First-principles data

crystal, space group, system, theory, result, measured
Rb2SiAs2, Ibam, -, r²SCAN+rVV10, calculated band gap Eg 1.31 eV, -
Te2SeO7, Pmn21, (010) surface, r²SCAN+rVV10, ionization potential 8.40 eV, -
lanthanum nickel silicide (LaNi6Si4), P-6m2, "(0001) face, spin-paired calculation", r2SCAN meta-GGA, surface formation energy 1.66 J/m2, -
Ca7MgSi8Te8O48, P312, -, r²SCANh, D_calc 4.63 g/cc; energy above the convex hull of competing phases 21 meV per atom, -
potassium trisulfide (K2S3), Cmc21, -, r²SCAN+rVV10, atomic volume 26.3 Å³ per atom, volume 27.08 Å³/atom (diffraction)
CuYTeSe, P21/c, -, DD-r²SCANH with spin-orbit coupling, "DD-r²SCANH direct–fundamental gap difference Eg,dir − Eg 0.00 eV", -
TlLaTe4, P4/nbm, -, "the study of doping limits (r²SCAN+rVV10, against HSE06's band edges)", n-type pinning energy below the CBM 0.49 eV, -
intermetallic Mn6Ga29, P-1, (01-1) face, r2SCAN meta-GGA, r2SCAN-calculated energy of nondissociative adsorption of NH3 -0.90 eV, -
TlHgSe, P21/c, -, HSE06 hybrid DFT, calculated band gap Eg 1.20 eV, -
Nb2TcOs, Fm-3m, -, r2SCAN meta-GGA, atomic volume 16.0 Å³ per atom, -
intermetallic PaPt2Al, P63/mmc, -, r2SCAN meta-GGA, atomic volume 18.9 Å³ per atom, -
Ga2CaSi2O8, C2/c, -, r2SCAN meta-GGA, D_calc 3.45 g/cc; energy above the convex hull of competing phases 26 meV per atom; cohesive energy (E_coh) 5.81 eV atom⁻¹, -